Computed values

MoWCoNi$_2$Si$_4$ (No. 5), C2 ordering, 100% unlike pairs | DFT (PBEsol) | DOS within ~0.4 eV of E$_F$ 0.519 states/eV per atom | ΔE relative to the Cm configuration -0.457 meV atom⁻¹
MnPd8 (I4/mmm), spins ferromagnetic | DFT-LDA | DOS within ~0.4 eV of E$_F$ 1.339 states/eV per atom | spin polarization ratio near the Fermi energy 17.70 % | max. atomic spin moment m$_s$ 3.619 Bohr magnetons
CoZr$_4$N$_5$ (No. 87), (001)-layered antiferromagnetic order | HISS | DOS within ~0.4 eV of E$_F$ 0.192 states/eV per atom | max. atomic spin moment m$_s$ 2.030 Bohr magnetons
ZrPd$_6$Ga (No. 38) | r2SCAN meta-GGA | DOS within ~0.4 eV of E$_F$ 0.401 states/eV per atom | ΔE relative to the P4/mmm configuration 18.08 meV atom⁻¹
PtAgF$_6$ (No. 163) | r2SCAN meta-GGA | DOS within ~0.4 eV of E$_F$ 0.724 states/eV per atom | energy per atom referenced to the R$\bar{3}$ structure 5.14 meV atom⁻¹
simple cubic arsenic | DFT-LDA (remark: doubtful) | DOS within ~0.4 eV of E$_F$ 0.293 states/eV per atom
Ti8MnWCo2 (C2/m), +3% shear strain between [100] and [010] | HSE06 hybrid DFT | DOS within ~0.4 eV of E$_F$ 0.812 states/eV per atom
Y8Te3 (R-3m) | AM05 | DOS within ~0.4 eV of E$_F$ 1.182 states/eV per atom
SnPt3Se8 (P-3m1) | rev-vdW-DF2 | DOS within ~0.4 eV of E$_F$ 0.248 states/eV per atom
InSb (indium antimonide) (No. 63), at a pressure of 2 GPa | DFT (PBEsol) | DOS within ~0.4 eV of E$_F$ 0.387 states/eV per atom
MoRu$_4$Al$_3$ (No. 69) | SCAN+rVV10 | DOS within ~0.4 eV of E$_F$ 0.391 states/eV per atom
yttrium ruthenate pyrochlore | optPBE-vdW | DOS within ~0.4 eV of E$_F$ 0.657 states/eV per atom | spin polarization ratio near the Fermi energy -31.67 % | max. atomic spin moment m$_s$ 1.050 Bohr magnetons [measured: ordered moment = 1.36 μB (cubic pyrochlore, for Ru, neutron powder diffraction)]
HfNbS$_4$ (No. 164), uniaxially strained by +2.4% along [1$\bar{1}$00], zero transverse strain | MS1 | DOS within ~0.4 eV of E$_F$ 0.355 states/eV per atom
Zr$_3$CrSi$_4$C$_8$ (No. 1) | WC | DOS within ~0.4 eV of E$_F$ 0.309 states/eV per atom | spin polarization ratio near the Fermi energy 15.84 % | max. atomic spin moment m$_s$ 0.618 Bohr magnetons
PdV$_7$Ge$_4$ (No. 164), in the PdNi$_7$Ge$_4$ lattice | DFT (PBEsol) | DOS within ~0.4 eV of E$_F$ 0.904 states/eV per atom
Mg$_2$Sc$_3$MnS$_8$ (No. 166), at a pressure of 3 GPa | LDA+SOC | DOS within ~0.4 eV of E$_F$ 0.269 states/eV per atom | max. atomic spin moment m$_s$ 3.430 Bohr magnetons | largest absolute orbital contribution to an atom's magnetic moment 0.004 Bohr magnetons
Sc8AsP3Se4 (R-3m) | HISS | DOS within ~0.4 eV of E$_F$ 0.300 states/eV per atom
NaLiCuF6 (P-31c) | DFT (PBEsol) (remark: doubtful: the average over energy may be far from the value at the Fermi level itself, and can even change the other way) | DOS within ~0.4 eV of E$_F$ 0.350 states/eV per atom
MoFeIrSn (No. 160) | DFT (PBEsol) | DOS within ~0.4 eV of E$_F$ 0.983 states/eV per atom | max. atomic spin moment m$_s$ 2.645 Bohr magnetons
Sn$_5$Pb$_4$Si$_3$ (No. 156), biaxially strained by +1.5% in the (11$\bar{2}$0) plane | r2SCAN meta-GGA | DOS within ~0.4 eV of E$_F$ 0.212 states/eV per atom | elastic strain energy 3.963 meV atom⁻¹ | average in-plane normal stress (+ tensile, − compressive) 1.246 GPa
PtNi2Al3 (P4/mmm), on the lattice of MnNi2Al3 | r2SCAN meta-GGA | DOS within ~0.4 eV of E$_F$ 0.394 states/eV per atom
LaB$_6$ (lanthanum hexaboride) (No. 123), in the PuB$_6$ lattice | DFT (PBEsol) | DOS within ~0.4 eV of E$_F$ 0.131 states/eV per atom | polycrystalline shear modulus in the Voigt-Reuss-Hill approximation 148.4 GPa | modulus of elasticity (Hill average) 359.8 GPa | second-order elastic constant C$_{11}$ 541.3 GPa | second-order elastic constant C$_{12}$ 41.28 GPa | second-order elastic constant C$_{13}$ 42.14 GPa [measured: unstrained LaB6 (Pm-3m): Young's modulus = 400 GPa]
Rh$_5$PtAl$_6$ (No. 65) | WC | DOS within ~0.4 eV of E$_F$ 0.327 states/eV per atom
Cu$_6$ZnO$_8$ (No. 225) | DFT-LDA | DOS within ~0.4 eV of E$_F$ 0.472 states/eV per atom
ZrPt$_3$Se$_6$Te$_2$ (No. 156) | r²SCAN+rVV10 | DOS within ~0.4 eV of E$_F$ 0.275 states/eV per atom
Sm$_2$CrMoO$_8$ (No. 119), uniaxially strained by +4.5% along [001], zero transverse strain | r2SCAN meta-GGA | DOS within ~0.4 eV of E$_F$ 0.658 states/eV per atom | spin polarization ratio near the Fermi energy 97.58 % | max. atomic spin moment m$_s$ 5.175 Bohr magnetons
Sc$_3$HfCo$_4$ (No. 47), nonmagnetic calculation | GAM | DOS within ~0.4 eV of E$_F$ 0.688 states/eV per atom
In$_3$AuAl$_2$Sb$_6$ (No. 25) | BLYP | DOS within ~0.4 eV of E$_F$ 0.369 states/eV per atom
Si$_4$CSn$_2$Ge (No. 1), Cm ordering, 33% unlike pairs | r2SCAN meta-GGA | DOS within ~0.4 eV of E$_F$ 0.210 states/eV per atom | total energy with respect to the Cm configuration with 100% unlike-atom pairs 13.87 meV atom⁻¹
TaWV2S8 (P3m1) | HSE06+D3(BJ) | DOS within ~0.4 eV of E$_F$ 0.114 states/eV per atom | spin polarization ratio near the Fermi energy -23.09 % | max. atomic spin moment m$_s$ 1.048 Bohr magnetons
Ag3Rh3Co6Al4 (Cm) | DFT (PBEsol) | DOS within ~0.4 eV of E$_F$ 0.849 states/eV per atom | spin polarization ratio near the Fermi energy -59.04 % | max. atomic spin moment m$_s$ 1.823 Bohr magnetons
V3WTi2C6 (P-3m1) | WC | DOS within ~0.4 eV of E$_F$ 0.449 states/eV per atom